Calculations on Hf2Ti6CN3 in C2/m (uniaxially strained by -1.5% along [100]) with PET-MAD-S 1.6 (machine-learned potential) yield a volume of 13.2 Å^3/atom.
With GGA-PBE, we obtain for MoPt5 in Cm a DOS within ~0.2 eV of EF of 0.976 states/eV per atom.
With SevenNet-l3i5 (machine-learned potential), we obtain for cubic lead hafnium oxide in Pm-3m (at 5 GPa) a volume of 14.0 Å^3/atom. When PbHfO3 (Pbam) at ambient pressure is measured, the volume is 13.97 Å³/atom (diffraction).
With GGA-PBEsol, we obtain for In2GaAlO6 in R3 a static εr of 13.9.
Calculations on V2Nb3CN4 in Immm with PET-OMAD-S (machine-learned potential) yield a volume of 9.8 Å^3/atom.
Calculations on LiNaO in P4/nmm (under biaxial strain of -2.4% in the (001) plane) with GGA-PBEsol yield a cell length a of 3.283 Å, a c lattice constant of 5.438 Å, a ρ of 2.602 g/cm^3, an avg. NN distance rNN of 2.116 Å, a min. Na–1NN distance of 2.399 Å and a largest Na–ligand distance in the first coordination shell of 3.039 Å.
With PBE+D3(BJ), we obtain for Mo4S3Se5 in P3m1 (P3m1 ordered phase, 25% dissimilar pairs) a volume of 18.8 Å^3/atom.
Calculations on nickel monoxide (NiO) in R-3m (+3% biaxial strain in (0001), no Poisson relaxation) with GGA-PBE yield an avg. NN distance rNN of 2.138 Å, a min. O–1NN distance of 2.138 Å and a largest O–ligand distance in the first coordination shell of 2.138 Å.
Calculations on fcc aluminium with GGA-PBE yield a DOS within ~0.2 eV of EF of 0.378 states/eV per atom and an average electron speed at the Fermi level of 14.85 10⁵ m/s.
Calculations on MgSc2V2Cd in Cmmm (+2.4% biaxial strain in (001), no Poisson relaxation) with MACE-MPA-0 (machine-learned potential) yield an E_strained − E_unstrained of 8.547 meV per atom and an average in-plane normal stress (+ tensile, − compressive) of 2.654 GPa.
With GGA-PBEsol, we obtain for Zn5Se3Te2 in Imm2 an average electron effective mass of 0.09 m_e.
Calculations on HfZr2TiO8 in C222 (under biaxial strain of -3% in the (001) plane) with GGA-PBEsol yield an average electron effective mass of 0.76 m_e.